Simulation summary

Within hybrid DFT (HSE06), HP-Bi₂O₃ in P31c, no. 159 (remark: without LO-TO splitting) is found to have an ω_max(Γ) of 583 cm-1.
Ti6ZnAl in Pm-3 was studied in PET-OMAD-S (machine-learned potential), where its lowest ω_opt(Γ) (< 0 if imaginary) equals 146.7 cm-1.
SrIn₂ in P4/nmm, no. 129 was studied in DFT (PBEsol), where its electronic DOS in a window of about ±0.2 eV centered on the Fermi energy equals 0.320 states/eV per atom and its (ρλ)_ab equals 21.28 10⁻¹⁶ Ω m².
VWTiRu in F-43m, no. 216 was studied in DFT (LDA), where its stiffness matrix element C44 equals 79.18 GPa, its VRH Poisson's ratio equals 0.338, its polycrystalline longitudinal elastic wave velocity vl equals 5.798 km/s, its polycrystalline shear wave velocity equals 2.870 km/s and its ΘD (elastic) equals 399.3 K.
Within DFT (PBEsol), ScIn₄GaN₆ in C2/m, no. 12 is found to have a directionally averaged hole effective mass (harmonic mean) of 0.578 m_0, a modulus of rigidity (Hill average) of 100.4 GPa, an E_VRH of 255.2 GPa, a VRH Poisson's ratio of 0.271 and a polycrystalline longitudinal elastic wave velocity vl of 6.440 km/s.
NbMo2Ru9 in P-3m1 was studied in SevenNet-0 (machine-learned potential), where its modulus of rigidity (Hill average) equals 41.69 GPa, its E_VRH equals 119.0 GPa, its highest Γ-point phonon frequency of the simulation cell equals 219.8 cm-1, its enthalpy of mixing ΔH_mix from the Pm-3m end members NbRu₃ and MoRu₃ equals 3.713 meV atom⁻¹, its VRH Poisson's ratio equals 0.427 and its polycrystalline longitudinal elastic wave velocity vl equals 5.379 km/s.
Within SCAN+rVV10, HfS in P6₃/mmc, no. 194 is found to have a volume of 16.6 Å³ per atom.
Within r²SCAN+rVV10, Y₃NiIn₂Al₃ in P-62m, no. 189 is found to have a volume of 21.2 Å³ per atom.
Ge3SiO8 in Cmmm was studied in r²SCAN-L, where its calculated Eg^dir equals 2.500 eV.
Within DFT (r2SCAN), Ca₂Zn₂SeS₃ in C2, no. 5 is found to have a lowest ω_opt(Γ) (< 0 if imaginary) of 75.31 cm-1, a ⟨ε∞⟩ of 5.133 and a directionally averaged long-wavelength refractive index of 2.265.
Rb₄SeS₅ in Cm, no. 8 was studied in DFT (PBEsol), where its lowest ω_opt(Γ) (< 0 if imaginary) equals 45.15 cm-1.
Within DFT (PBEsol), InAl2B2As5 in R3m (+3.38% shear strain between [11-20] and [0001]) is found to have a strain energy of 2.548 meV atom⁻¹ and a σ_shear of 1.202 GPa.
Within DFT (PBEsol), InAlSb₂ in Pmn2₁, no. 31 is found to have a volume of 31.7 Å³ per atom.
As measured, unstrained YCo4Ga (alloy, P6/mmm) has a saturation moment per atom of 0.7167 μB (4 K, magnetisation to 9 T). YCo₄Ga in F-43m, no. 216 (uniaxially strained by -3% along [001], zero transverse strain) was studied in SCAN, where its net magnetic moment μ equals 1.00 μ_B/atom.
MgCuNi₂C in P4/mmm, no. 123 was studied in DFT (r2SCAN), where its volume equals 11.2 Å³ per atom.
LiCo2Si in Fm-3m was studied in mBEEF, where its electronic DOS in a window of about ±0.2 eV centered on the Fermi energy equals 0.322 states/eV per atom and its Fermi velocity averaged over the Fermi surface equals 6.349 10⁵ m/s.